Calculated properties

Q: What does DFT (PBEsol) give for FeCoNi (I4mm)?
A: The density of states within about 0.2 eV of the Fermi level is 1.312 states/eV per atom, the mean Fermi velocity is 1.791 10⁵ m/s, the spin polarisation near the Fermi level is -76.71 % and the largest spin moment on one atom is 2.728 μB.

Task: estimate the GFN1-xTB (tight binding) result for W2SSe3 (P3m1).
Answer: calculated band gap 1.40 eV

Q: What does DFT (PBE) give for zinc-blende AlAs (F-43m) (at 2 GPa)?
A: The volume is 22.9 Å³/atom.
Experiment gives AlAs (F-43m) at ambient pressure a volume of 22.67 Å³/atom (diffraction).

Q: What does DFT (PBEsol) give for ZrTa2Mo3C6 (P2/m)?
A: The lattice constant a is 5.422 Å, the lattice constant b is 3.121 Å, the lattice constant c is 7.678 Å, the density is 10.39 g/cm³, the mean distance to the nearest neighbour is 2.176 Å and the β of the conventional cell is 90.16 °.

Q: What does WC give for MnB2 (P6/mmm) (remark: not the ground state)?
A: The density of states within about 0.2 eV of the Fermi level is 0.331 states/eV per atom, the mean Fermi velocity is 4.650 10⁵ m/s, the spin polarisation near the Fermi level is -0.53 % and the largest spin moment on one atom is 1.749 μB.
In the lab, MnB2 (P6/mmm) shows an ordered moment of 2.6 μB (powder, for Mn, neutron diffraction).

Task: estimate the PBE+D3(BJ) result for Mo2SSe2Te (P3m1) (+2.25% [11-20]/[0001] shear strain).
Answer: lowest optical phonon at the zone centre (negative if imaginary) 30.45 cm⁻¹

Task: estimate the PET-MAD-S 1.6 (machine-learned potential) result for wurtzite SiGe (ε_[1-100] = -1.5%, uniaxial).
Answer: volume 21.2 Å³/atom

Task: estimate the DFT (PBEsol) result for dolomite-type BaB2TiO6 (R-3) (+3% uniaxial strain along [0001]).
Answer: lattice constant a 4.997 Å, lattice constant c 16.79 Å, density 4.153 g/cm³, mean distance to the nearest neighbour 1.571 Å, shortest distance from O to its first shell of neighbours 1.377 Å and longest distance from O to its first shell of neighbours 1.377 Å
Experiment gives unstrained BaB2TiO6 (R-3) a = 5.021, c = 16.384 Å (diffraction).

Task: estimate the DFT (PBEsol) result for Sr2N (R-3m).
Answer: formation energy -0.65 eV/atom

Q: What does DFT (PBEsol) give for GeSiO4 (Cmmm) (ε_[100] = -0.75%, uniaxial)?
A: The calculated band gap is 3.08 eV.

Q: What does DFT (PBE) give for TiMoN (R3m)?
A: The density of states within about 0.2 eV of the Fermi level is 0.566 states/eV per atom, the mean Fermi velocity is 3.654 10⁵ m/s, the shear modulus (Hill average) is 58.40 GPa, the Young's modulus (Hill average) is 161.3 GPa, the elastic constant C11 is 377.1 GPa and the elastic constant C12 is 116.7 GPa.

Q: What does PET-OMAD-S (machine-learned potential) give for CdZnSSe (P3m1) (with the lattice vectors of HgZnSSe) (remark: without LO-TO splitting)?
A: The highest zone-center phonon frequency is 313 cm-1.

Q: What does DFT (PBE) give for FePt2Ni (P4/mmm) (+1% equibiaxial strain in (110))?
A: The net magnetic moment is 1.19 μB/atom.

Q: What does r²SCAN+rVV10 give for GaBNAs (P3m1)?
A: The formation energy is -0.33 eV/atom.

Task: estimate the DFT (PBEsol) result for VMoN2 (P-6m2) (+2% biaxial strain in the (0001) plane, other dimensions held) (remark: without LO-TO splitting).
Answer: highest zone-center phonon frequency 604 cm-1

Task: estimate the r²SCAN+rVV10 result for trigonal Te (P3121) (+1.5% equibiaxial strain in (10-10)).
Answer: energy relative to the unstrained cell 2.364 meV/atom and mean in-plane stress, positive in tension 0.738 GPa

Q: What does hybrid DFT (HSE06) give for ScAlGa6O12 (P1) (-0.75% biaxial strain in the (001) plane)?
A: The calculated band gap is 4.31 eV.

Q: What does DFT-LDA give for SrSe (Fm-3m) (on the lattice of SrTe)?
A: The Poisson's ratio (Hill average) is 0.128, the longitudinal speed of sound in a polycrystal is 3.373 km/s, the transverse speed of sound in a polycrystal is 2.204 km/s and the elastic Debye temperature is 220.0 K.

Task: estimate the DFT (PBE) result for Bi2RuFeO6 (R3) (-1.5% uniaxial strain along [0001]).
Answer: net magnetic moment 0.39 μB/atom

Task: estimate the PBE+U result for NaTi2VF11 (C2/m).
Answer: net magnetic moment 0.20 μB/atom

Task: estimate the DFT (r2SCAN) result for Ti2TaMoRu4 (P4/mmm).
Answer: density of states within about 0.2 eV of the Fermi level 1.040 states/eV per atom

Task: estimate the DFT-LDA result for ZrGeSi2O8 (P2/m).
Answer: calculated band gap 1.22 eV

Q: What does DFT (PBE) give for NaCrN2 (I-42d) (+1.6% biaxial strain in the (001) plane)?
A: The volume is 13.7 Å³/atom.

Q: What does MS2 give for HfMo3N4 (P2/m) (+2.25% [001]/[010] shear strain)?
A: The density of states within about 0.2 eV of the Fermi level is 0.434 states/eV per atom.